Computed values

Crystal; Space group; Case; Theory; Remark; Result; expt.
Sc₅Fe₄Cu; No. 123; -; SevenNet-0 (machine-learned potential); -; lowest q = 0 optical phonon frequency ν_opt (minus sign if imaginary) -32.48 cm⁻¹; -
In₄NP₂As; No. 115; Pmm2-ordered, unlike-pair fraction 57%; DFT-PBEsol; -; atomic volume 23 A^3/atom; -
Co3CuNi4; Cm; +1.5% biaxial strain in the (001) plane; DFT-PBEsol; -; atomic volume 11 A^3/atom; -
C₆H₁₂AgN₂O₈; No. 2; pressurized to 4 GPa; r²SCAN+D3(BJ); -; "longest H–X distance (X = first-shell neighbor) 1.089 angstrom; ΔV/V0 -13.38 %"; -
SrBiFeZrO₆; No. 146; -; DFT-PBEsol; "not the ground state; doubtful: two programs disagree under PBEsol"; average electron effective mass 3.56 m0; -
Ba₃ZnSe₄; No. 167; -; DFT-PBEsol; -; "polycrystalline shear modulus in the Voigt-Reuss-Hill approximation 20.88 GPa; aggregate Young's modulus Y (VRH) 53.16 GPa; elastic constant C11 76.44 GPa; elastic constant C12 26.09 GPa; elastic constant C13 19.68 GPa"; -
VNi₅As; No. 123; -; DFT-PBEsol; -; "electronic density of states near the Fermi level (within about 0.2 eV) 0.976 states/eV per atom; spin polarization near the Fermi level 33.07 %; largest on-site spin moment 0.591 μ_B; magnetocrystalline anisotropy energy (MAE, easy axis positive) 0.013 meV/atom; MAE per unit volume (positive for easy-axis anisotropy) 0.174 MJ/m³; orbital part of the moment on the most strongly magnetic element -0.003 μ_B"; -
Y₂ZrC₃; No. 164; -; mBEEF; -; atomic volume 15 A^3/atom; -
SnPbMg₂Se₂Te₂; No. 156; -1% isotropic strain within the (0001) plane; DFT-HSE06; -; relative change in the (0001) interplanar spacing 0.618 %; -
ordered HfMo₀.₅W₀.₅O₅; No. 6; +0.5% isotropic strain within the (001) plane; DFT-r2SCAN; -; average electron effective mass 0.96 m0; -
K2PdHg2Cl8; C2/m; -; DFT (LDA); doubtful: it includes the strain energy of another functional's geometry; formation enthalpy -1.3 eV atom⁻¹; -
tungsten digermanide; No. 180; -; DFT (LDA); -; electronic density of states near the Fermi level (within about 0.2 eV) 0.334 states/eV per atom; -
Mg2ZnO3; I4/mmm; -0.5% biaxial strain in the (100) plane; MACE-MPA-0 (machine-learned potential); -; atomic volume 10 A^3/atom; -
CaZnSe₂; No. 122; -; HSE06@PBE; -; calculated Eg 2.6 eV; -
Mg3La3Pt2Pd; P-62m; -; PET-OMat-S (machine-learned potential); -; atomic volume 24 A^3/atom; -
Mg₄Zn₃O₇; No. 160; -; rigid-ion Morse (force field); -; atomic volume 9 A^3/atom; -
Ni₄Rh; No. 87; -; optPBE-vdW; -; "electronic density of states near the Fermi level (within about 0.2 eV) 1.442 states/eV per atom; spin polarization near the Fermi level -58.77 %; largest on-site spin moment 0.759 μ_B"; -
NaGaSe₂; No. 72; -; DFT (LDA); -; calculated Eg 1.5 eV; -
Ag₂ZnSiO₄; No. 7; -1.6% isotropic strain within the (001) plane; DFT-PBEsol; -; "strain-induced change in total energy 2.360 meV/atom; mean in-plane stress σ∥ (positive = tensile) -1.695 GPa"; -
SnSi₈C; No. 160; pressurized to 9 GPa; DFT (LDA); -; atomic volume 17 A^3/atom; -
LuCuCoP₂; No. 119; -; DFT-r2SCAN; -; electronic density of states near the Fermi level (within about 0.2 eV) 0.291 states/eV per atom; -
SnI4; I-42m; -; HSE06+D3; -; atomic volume 52 A^3/atom; SnI4 (Pa-3): volume 46.07 Å³/atom (diffraction)
GaAl4PAs4; Imm2; -; DFT-PBEsol; -; K0 75 GPa; -
MgMnSi; No. 129; -; PET-OMat-S (machine-learned potential); -; "polycrystalline shear modulus in the Voigt-Reuss-Hill approximation 51.15 GPa; aggregate Young's modulus Y (VRH) 129.2 GPa; elastic constant C11 137.6 GPa; elastic constant C12 76.53 GPa; elastic constant C13 56.51 GPa; elastic constant C33 163.1 GPa"; -